Simulation summary

LDA run on SeZn finished: bulk modulus B = 72 GPa [measured: bulk modulus 62.4 GPa]
PBEsol run on InN, ε_biax = -2.4% in the (0001) plane finished: bulk modulus B = 154 GPa [measured: unstrained InN (wurtzite, P63mc): bulk modulus 140 GPa (300 K, adiabatic, derived from measured elastic constants)]
PBEsol run on tetragonal Hg2Pd in P4/mmm, #123 finished: bulk modulus B = 88 GPa
PBE run on SrPb3Se4 in Pm-3m finished: bulk modulus B = 46 GPa
LDA run on cubic Cs2GeH6 in Fm-3m, #225 finished: bulk modulus B = 28 GPa
PET-OMAD-S (machine-learned potential) run on tetragonal C2NbZr in P4/mmm, #123 finished: bulk modulus B = 248 GPa
PET-OMAD-S (machine-learned potential) run on body-centered cubic Li, under 3 GPa finished: bulk modulus B = 22 GPa [measured: Li (Im-3m) at ambient pressure: bulk modulus 11.8 GPa (298 K, isothermal)]
PBEsol run on rock-salt CaS, ε_biax = +1.6% in the (001) plane finished: bulk modulus B = 55 GPa [measured: unstrained CaS (Fm-3m): bulk modulus 64 GPa]
PBEsol run on PtAl3 in P-6m2 finished: bulk modulus B = 113 GPa
rev-vdW-DF2 run on orthorhombic BN in Fmm2, #42, ε_biax = +1.5% in the (010) plane finished: bulk modulus B = 119 GPa [measured: unstrained BN (cubic, F-43m): bulk modulus 387 GPa]
r²SCAN run on W2IrAg in Pmm2 finished: bulk modulus B = 285 GPa
PBEsol run on CsCl-type RuSi in Pm-3m, #221 finished: bulk modulus B = 279 GPa